HSE06 gives Sb substituting for Mg in RbKMgCl4 (space group I4mm) (1 in 5) a theoretical max. energy gap near EF of 1.985 eV, a theoretical E_LUMO − E_HOMO of 1.940 eV, a total spin magnetic moment of the cell of 1 μ_B and a largest atomic spin magnetic moment of 0.401 μ_B.
PBEsol predicts that a neutral Y vacancy (next to 2 As, 1 Au and 3 Se) in Y4AuAsSe2 (space group P2/m) (32-atom cell) has a density of states N(E) averaged over approximately EF ± 0.4 eV of 0.529 states/eV per atom.
PBEsol+D3(BJ) predicts that a substitutional Al impurity at the Hg site (Al(Hg)) (site 4 of 4) in orthorhombic Hg3Se2Te (space group Pmm2, orthorhombic) (on 1 of 12 sublattice sites) (remark: doubtful) has a ΔE_sub of -0.89 eV.
SOGGA gives the (010) surface plane of monoclinic Pd4CuSn (space group C2/m, monoclinic) (film thickness 8.6 Å) a theoretical Eg of 0.00 eV.
HSE06 gives monoclinic PdAu3Cu2Sn8 (space group Pm, monoclinic) a formation energy of -0.14 eV atom⁻¹.
r2SCAN predicts that a neutral Pd-on-Hf antisite defect (Pd(Hf)) (20-fold site) in monoclinic Hf3Pd2Al7 (space group C2/m, monoclinic) (36-atom simulation cell) has a mean outward relaxation of the nearest neighbours around the defect of 0.011 Å and a maximum host-atom displacement of 0.061 Å.
HSE06 gives monoclinic Sr2GaSbP (space group P2_1/m, monoclinic) (remark: doubtful: it includes the strain energy of another functional's geometry) a formation energy of -0.89 eV atom⁻¹.
r2SCAN gives tetragonal HfIrNi2Ge2 (space group P4mm, tetragonal) a unit-cell parameter a of 3.680 Å, a lattice parameter c of 6.307 Å, a theoretical density of 12.31 g/cc, an average nearest-neighbor distance of 2.416 Å and a mean bond length at the Hf site for 9-fold coordination of 2.788 Å.
PBEsol gives the (10-10) surface plane of hexagonal HfNiGe (space group P6_3mc, hexagonal) (film thickness 14.0 Å) a density of states N(E) averaged over approximately EF ± 0.2 eV of 0.482 states/eV per atom.
HSE06 gives a substitutional Bi impurity at the Sn site (Bi(Sn)) in tetragonal SnSi2As4 (space group P-42m, tetragonal) (on 1 of 4 sublattice sites) a theoretical E_LUMO − E_HOMO of 0.000 eV.
LDA predicts that rhombohedral CoPdNi3 (space group R3m, rhombohedral) has a net magnetization of 0.77 μB per atom.
PBEsol predicts that the (100) surface of TaMo6 (space group I4/mmm) (6.3 Å film) (remark: doubtful: the cells may differ in a second way, such as a distortion that only some of them made, so their differences needn't come from the stated change) has a WF of 4.02 eV.
r2SCAN predicts that a substitutional Cu impurity at the Ti site (Cu(Ti)) in γ-titanium aluminide (on 1 of 16 sublattice sites) has a unit-cell parameter a of 2.809 Å, a lattice parameter c of 4.034 Å, a ⟨dNN⟩ (dopant site, 12-fold coordination) of 2.794 Å and a change in cell volume per atom of -0.855 %.
PET-OMat-S (machine-learned potential) predicts that a neutral Se-on-Te antisite in Hg4Se3Te (space group Pmn21) (32-atom cell, from the pure elements) has a defect formation enthalpy ΔHf of -0.05 eV.
HISS gives the (100) surface plane of tetragonal ScNbSi (space group I4/mmm, tetragonal) (film thickness 3.8 Å) (remark: doubtful: it includes the strain energy of another functional's geometry) a specific surface energy of 2.07 J m⁻².
PBEsol predicts that tetragonal SrTaNO2 (space group I4cm, tetragonal) has a bulk modulus B0 of 155 GPa.
r2SCAN predicts that a sheet of NiV2F12 (space group P-1) (1 layer) has a net magnetization of 0.13 μB per atom.
r2SCAN predicts that the (11-20) surface plane of rhombohedral BaPdAgZn (space group R3m, rhombohedral) (film thickness 11.2 Å) has a specific surface energy of 0.74 J m⁻².
PET-MAD-S 1.6+D3(BJ) (machine-learned potential) gives triclinic CuHg2BSe2S2 (space group P1, triclinic) an atomic volume of 20.4 A^3/atom.
PBEsol predicts that the (100) surface plane of tetragonal LuFe4Ge2 (space group P4_2/mnm, tetragonal) (film thickness 7.0 Å) has a net magnetization of 0.66 μB per atom.
r²SCAN+rVV10+SOC predicts that monoclinic LaTl5S4 (space group C2/m, monoclinic) has an orientationally averaged effective hole mass (harmonic average) of 0.458 m_0.
LDA predicts that a neutral Ga vacancy (V(Ga)) in orthorhombic YCu3Ga2 (space group Cmmm, orthorhombic) (36-atom simulation cell) has a density of states N(E) averaged over approximately EF ± 0.4 eV of 0.407 states/eV per atom.
Experiment gives bulk In2O3 (cubic bixbyite, Ia-3) a band gap of 2.7 eV (single crystal, photoemission). r2SCAN gives the (010) surface plane of Rh2O3(II)-type indium oxide (film thickness 5.5 Å) a theoretical minimum vertical band gap of 1.030 eV.
HSE06 predicts that the (101) surface plane of TlSe-type thallium indium ditelluride (space group I4/mcm, tetragonal) (film thickness 5.4 Å) has a valence band maximum below the vacuum level of 5.26 eV.
PBEsol gives monoclinic Pb2Sn2SSe3 (space group C2/m, monoclinic) a theoretical Eg of 0.00 eV.
PBEsol gives Sr2HfZrO6 (space group I4/m) (remark: doubtful: the cell and its end members may not have kept one structure) an energy relative to the composition-weighted average of SrHfO3 and SrZrO3 in their I4/mcm forms of 0.159 meV/atom.
HSE06 predicts that monoclinic Ca2Ag7AuP4 (space group Pm, monoclinic) (remark: doubtful: it includes the strain energy of another functional's geometry) has an energy relative to the composition-weighted average of CaAg4P2 and CaAu4P2 in their P42/mnm forms of -4.540 meV/atom.
RPA@r²SCAN gives trigonal PtSeS (space group P3m1, trigonal) an energy relative to the composition-weighted average of PtSe2 and PtS2 in their P-3m1 forms of 10.48 meV/atom.
r2SCAN gives a neutral Ti vacancy (V(Ti)) (12-fold site) in rhombohedral Ti4Co7Ge3Si3 (space group R3m, rhombohedral) (34-atom simulation cell) a density of states N(E) averaged over approximately EF ± 0.4 eV of 0.508 states/eV per atom.
r2SCAN gives the (001) surface plane of monoclinic BiGaO3 (space group P2_1/c, monoclinic) (film thickness 7.5 Å) an EA of 2.43 eV.
PBEsol predicts that the (100) surface of Y2CuSe (space group Cmcm) (3.9 Å film) has a specific surface energy of 1.28 J m⁻².
r2SCAN gives a neutral Zn vacancy (V(Zn)) (site 1 of 5) in monoclinic CdZn5S5Se (space group Cm, monoclinic) (36-site supercell, all Δμ = 0 relative to the elemental phases) a defect formation enthalpy ΔHf of 4.18 eV.